Q: What does PBEsol+DMFT give for BaLaMn2S5 (P4/mmm) (at 4 GPa)?
A: The largest lasting magnetic moment of any d shell in the paramagnetic regime is 3.640 Bohr magnetons and the maximum instantaneous local moment of a d shell is 3.796 Bohr magnetons.

Task: estimate the r2SCAN result for Ba2SrUO6 (R-3).
Answer: average volume per atom 17 A^3/atom

Task: estimate the r2SCAN result for monoclinic FeBi2F8 (C2/m, monoclinic) ((001) biaxial strain, ε = +0.5%).
Answer: maximum local spin moment 3.533 Bohr magnetons, E(ε) − E(0) 0.236 meV/atom and mean in-plane stress σ_∥ (positive = tensile) 0.544 GPa

Q: What does PBEsol+SOC give for trigonal Sr2CoZnO2Te2 (P3m1, trigonal)?
A: The total magnetic moment per atom is 0.3 μB per atom.

Task: estimate the MACE-MPA-0 (machine-learned potential) result for CsZn4As3 (P4/mmm).
Answer: average volume per atom 24 A^3/atom
Experiment gives it a volume of 23.08 Å³/atom (200 K, diffraction).

Q: What does r2SCAN give for monoclinic NaBa2Fe2N3 (C2/c, monoclinic) (remark: doubtful)?
A: The formation energy per atom is -0.6 eV atom⁻¹.

Task: estimate the r2SCAN+rVV10+SOC result for rhombohedral Mg4Pt2PdIn (R-3m, rhombohedral) (constrained to the Mg4Pt2PdAg lattice).
Answer: density of states within about 0.2 eV of the Fermi energy 0.263 states/eV per atom

Q: What does r2SCAN give for La3Au2 (I4/mmm)?
A: The average volume per atom is 29 A^3/atom.

Task: estimate the HSE06 result for NiAg5In4 (C2/m).
Answer: formation energy per atom 0.0 eV atom⁻¹

Q: What does LAK give for rhombohedral Ru2Co3Si10 (R-3m, rhombohedral)?
A: The density of states within about 0.4 eV of the Fermi energy is 0.319 states/eV per atom.

Task: estimate the PBEsol result for trigonal Au5Cu4Bi (P3m1, trigonal).
Answer: calculated VBM–CBM gap 0.0 eV

Q: What does HSE06 give for monoclinic Sr3WS6 (C2/m, monoclinic)?
A: The calculated VBM–CBM gap is 1.1 eV.